Simulation summary

FeCuC5N6O in I4mm, +2.4% biaxial strain in the (001) plane / r²SCAN (remark: without LO-TO splitting) / highest optical phonon frequency at Γ 2249 cm⁻¹
La5AgS8 in No. 82 / GGA-PBEsol / E_form -2.00 eV atom⁻¹
NaHgSb in No. 129 / GGA-PBEsol / incompressibility 30 GPa
RbAs in No. 63 / PET-OMat-S (machine-learned potential) / atomic volume 35.7 A^3/atom [experimental value: RbAs (P212121): volume 34.27 Å³/atom (diffraction)]